A-site-ordered perovskite BaLaCo2O6 (P4/mmm): theory against experiment

Net moment
- calculated, r²SCAN+U: 0 μB/atom
- calculated, r2SCAN: 0.472 μB/atom
- lab: 0.4 μB (saturation moment per atom, 5 K, SQUID magnetometry)
- lab: 0.3 μB (saturation moment per atom, 5 K, SQUID magnetometry)

Lattice constant c
- calculated, PBE: 7.655 Å
- lab: 7.716 Å (X-ray powder diffraction)

Lattice constant a
- calculated, PBE: 3.917 Å
- lab: 3.9 Å (X-ray powder diffraction)